DFT results

Formula; Space group; Case; Functional; Remark; Result; experiment
CuSnO2; P6_3/mmc; -; PBEsol; -; magnetic moment 0.28 μB/atom; -
NaSrZnBi; F-43m; on the lattice of NaSrHgBi; HSE06; -; calculated smallest direct gap 0.415 eV; -
Y4Te3S4; C2/m; +2.4% shear strain between [100] and [010]; LDA; -; "energy relative to the unstrained cell 1.357 meV/atom; shear stress 0.702 GPa"; -
Zr4Al; I4/m; -; HSE06; -; volume 21.7 Å³/atom; -
TiZnIn2; P4/mmm; on the lattice of ScZnIn2; HSE06; doubtful; mean Fermi velocity 6.673 10⁵ m/s; -
RbK2Nb3O9; P3m1; -; HSE06; doubtful: it includes the strain energy of another functional's geometry; energy of mixing from KNbO3 and RbNbO3 in the R3m structure 2.386 meV/atom; -
Zr2Ir; I4/mcm; +1.5% shear strain between [100] and [001]; r²SCAN; -; "density of states within about 0.2 eV of the Fermi level 0.984 states/eV per atom; energy relative to the unstrained cell 0.615 meV/atom; shear stress 0.623 GPa"; -
Hf2WAu; P4/mmm; -; LDA; -; elastic Debye temperature 240.2 K; -
IrCo7; Fm-3m; -; PBEsol; -; magnetic moment 1.44 μB/atom; -
VMnAl2; F-43m; -; optB86b-vdW; doubtful: the gap is so narrow that the bands may be inverted; electron effective mass 0.91 m_e; -
TiRu2CN2; P-3m1; -; HSE06; -; bulk modulus 265 GPa; -
Cs2KRbAg2P2; Pm; -; r²SCAN; -; volume 32.4 Å³/atom; -
Mg5Ti3; I4/mmm; -; PBEsol; -; bulk modulus 63 GPa; -
VPd; P2/m; -; LDA; -; volume 13.3 Å³/atom; -
ScSb2Se2S2Br; C2/m; +2% uniaxial strain along [010], other dimensions held; SevenNet-0+D3(BJ) (machine-learned potential); -; lowest optical phonon at the zone centre (negative if imaginary) 33.50 cm⁻¹; -
Si4C3Ge; P-43m; -; r²SCAN; -; volume 12.6 Å³/atom; -
bismuthinite (Bi2S3); -; -; HSE06+D3(BJ); -; calculated band gap 1.86 eV; band gap 1.3 eV (298 K)
Lu2PdZnO6; R-3; -; MACE-MPA-0 (machine-learned potential); -; formation energy -2.31 eV/atom; -
Y4InAl2N7; R3m; -; r²SCAN; without LO-TO splitting; highest zone-center phonon 666 cm-1; -
In4Se5S; Cm; +2.4% uniaxial strain along [010]; PET-OMat-S+D3(BJ) (machine-learned potential); -; volume 25.2 Å³/atom; -
AgCuZn2; Pmm2; -; r²SCAN; -; resistivity at 300 K 5.4 μΩ cm; -
AgSn2Te3; Immm; -; r²SCAN; -; lowest optical phonon at the zone centre (negative if imaginary) 39.18 cm⁻¹; -
orthorhombic NiGe; -; +1.6% biaxial strain in the (010) plane, other dimensions held; r²SCAN; -; "mean distance to the nearest neighbour 2.344 Å; shortest distance from Ge to its first shell of neighbours 2.344 Å; longest distance from Ge to its first shell of neighbours 2.514 Å"; -
SnSb2Te4; R-3m; -2.4% biaxial strain in the (0001) plane; rVV10; -; volume 33.3 Å³/atom; unstrained SnSb2Te4 (R-3m): volume 31.94 Å³/atom (diffraction)